DFT results

Crystal & Symmetry & System & observed & Theory & Remark & Calculated direct gap Eg,dir [eV] \\
\hline
K3NaSe2O6 & No. 147 & - & - & DFT (PBE) & - & 4.710 \\
Zn3S2Se & No. 156 & (0001) in-plane biaxial strain of -4.5% & - & hybrid DFT (HSE06) & - & 2.563 \\
Mg3Cd3Zn2S8 & C2/m & at 6 GPa & - & HSE06@PBE & - & 2.031 \\
CsCdClI2 & No. 47 & (010) in-plane biaxial strain of +1% & - & DFT (LDA) & - & 1.592 \\
GeSc2SeTe3 & - & nanosheet, both in-plane lattice constants changed by +1% & - & rev-vdW-DF2 & doubtful: the gap is so narrow that the bands may be crossed or inverted & 0.499 \\
GeSi4C5 & No. 119 & - & - & DFT (LDA) & - & 1.514 \\
Sc2In2GaN5 & No. 8 & +4.5% [100]/[010] shear strain & - & DFT (PBEsol) & - & 1.888 \\
Cd2SeTe & No. 115 & - & - & hybrid DFT (HSE06) & - & 1.306 \\
SrPbZr2O6 & No. 25 & - & - & DFT (LDA) & - & 3.261 \\
wurtzite InN & P63mc & - & band gap 0.7 eV (photoluminescence) & PBE0 & - & 1.212 \\
cubic perovskite lead metastannate & - & cell parameters taken from CaSnO3 & unstrained PbSnO3 (Fd-3m): band gap 2.8 eV (powder, UV-vis diffuse reflectance) & RPBE & - & 1.801 \\
W3MoSe4Te4 & No. 8 & (100) in-plane biaxial strain of -0.8% & - & HSE06@PBE & - & 1.319 \\
PbSnHfTiO6 & No. 216 & - & - & DFT (PBEsol) & - & 2.021 \\
tetragonal YOCl & P4/nmm & - & - & HSE06@PBE & - & 6.705 \\
beta-TaNO & - & - & smallest direct gap 2.67 eV (powder, optical) & WC & - & 2.111 \\
Al2Zr2O7 & No. 12 & - & - & DFT (PBEsol) & - & 3.534 \\